MnFe4Al3 [P4/mmm] by PET-OMat-S (machine-learned potential) => ΔEf -0.25 eV atom⁻¹
trigonal ordered SnZrS3.5Se0.5 [P3m1] by r²SCAN+D3(BJ) => ΔEf -1.19 eV atom⁻¹
orthorhombic VNiSi3 [Cmmm] by PBEsol => ΔEf -0.18 eV atom⁻¹
YAg2Zn [C2/c] by PBEsol => ΔEf -0.30 eV atom⁻¹
Fe3Co2Mn [P-3m1] by PBEsol => ΔEf 0.06 eV atom⁻¹
trigonal ZnRhF6 [P-3] by LDA (remark: doubtful: it includes the strain energy of another functional's geometry) => ΔEf -2.05 eV atom⁻¹
VB2 [R-3m] by PBEsol => ΔEf -0.67 eV atom⁻¹; vs experiment: VB2 (P6/mmm): formation enthalpy = -212 kJ/mol (at 298 K, by solute-solvent drop calorimetry)
tetragonal CoRu3Cu4 [P4mm] by LDA (remark: doubtful: it includes the strain energy of another functional's geometry) => ΔEf 0.18 eV atom⁻¹
rhombohedral Cs3Rb2AuBiSb [R3m] by PET-OMAD-S (machine-learned potential) => ΔEf -0.45 eV atom⁻¹
trigonal PtAg2CuAl4 [P3m1] by vdW-DF-C09 (remark: doubtful: it includes the strain energy of another functional's geometry) => ΔEf -0.33 eV atom⁻¹
monoclinic C7H8N4Te [P2_1] by r²SCAN+rVV10 (remark: doubtful: it includes the strain energy of another functional's geometry) => ΔEf 0.00 eV atom⁻¹
Au5Al3 [Cmmm] by HSE06 (remark: doubtful: it includes the strain energy of another functional's geometry) => ΔEf -0.27 eV atom⁻¹
TiMoCo6 [P-6m2] by LAK (remark: doubtful: it includes the strain energy of another functional's geometry) => ΔEf 0.29 eV atom⁻¹
cubic Hf3NbAl12 [Im-3m] by HSE06 (remark: doubtful: it includes the strain energy of another functional's geometry) => ΔEf -0.38 eV atom⁻¹
monoclinic VSCl [C2/m] by rev-vdW-DF2 => ΔEf -1.25 eV atom⁻¹
RuGe2 [I4/mcm] by r²SCAN-L => ΔEf -0.07 eV atom⁻¹
YTaO4 [P21] by LAK (remark: doubtful: it includes the strain energy of another functional's geometry) => ΔEf -3.55 eV atom⁻¹; vs experiment: YTaO4 (M' monoclinic, P2/c): formation enthalpy = -2067 kJ/mol (powder, 298 K, oxide melt solution calorimetry with literature oxide enthalpies)
trigonal Rh2Ga2Sn [P-3m1] by rev-vdW-DF2 => ΔEf -0.42 eV atom⁻¹
V5CuOs4 [P4/mmm] by AM05 (remark: doubtful: it includes the strain energy of another functional's geometry) => ΔEf -0.13 eV atom⁻¹
rhombohedral ordered Hg0.4Zn0.6Se [R3m] by r2SCAN => ΔEf -0.57 eV atom⁻¹
monoclinic TaTi2W3Al2 [C2] by LDA (remark: doubtful: it includes the strain energy of another functional's geometry) => ΔEf -0.13 eV atom⁻¹
Hf2VS4Se2 [P3m1] by r²SCAN+D3(BJ) (remark: doubtful: it includes the strain energy of another functional's geometry) => ΔEf -1.35 eV atom⁻¹
tetragonal YV2Al4 [I4/mmm] by SOGGA => ΔEf -0.34 eV atom⁻¹
tetragonal Ca2Li4Zn3Ga [P-4m2] by PBEsol => ΔEf -0.11 eV atom⁻¹
CsTaCl6 [C2/m] by r²SCAN+rVV10 (remark: doubtful: it includes the strain energy of another functional's geometry) => ΔEf -1.85 eV atom⁻¹; vs experiment: CsTaCl6 (phase not stated): formation enthalpy = -1410 kJ/mol (single crystal, 298 K)
orthorhombic BaMn2NP [Cmcm] by r2SCAN (remark: not the ground state; doubtful: it relaxed to a cell whose proportions differ from the given one's by over 8%) => ΔEf -0.64 eV atom⁻¹
orthorhombic ZrGeW2Si2 [Amm2] by r2SCAN => ΔEf 0.10 eV atom⁻¹
rhombohedral Ag8In3Sb [R3m] by SG4 => ΔEf 0.01 eV atom⁻¹
orthorhombic Ti3Nb3Pt2 [Pmm2] by PBEsol => ΔEf -0.59 eV atom⁻¹
InGa2Al3P6 [P3m1] by PET-OMat-S (machine-learned potential) => ΔEf -0.47 eV atom⁻¹
monoclinic ordered InTe0.25S0.75 [P2_1] by PBEsol+D3(BJ) (remark: doubtful: it includes the strain energy of another functional's geometry) => ΔEf -0.45 eV atom⁻¹
Cd6Co [R-3] by HSE06 (remark: doubtful) => ΔEf 0.05 eV atom⁻¹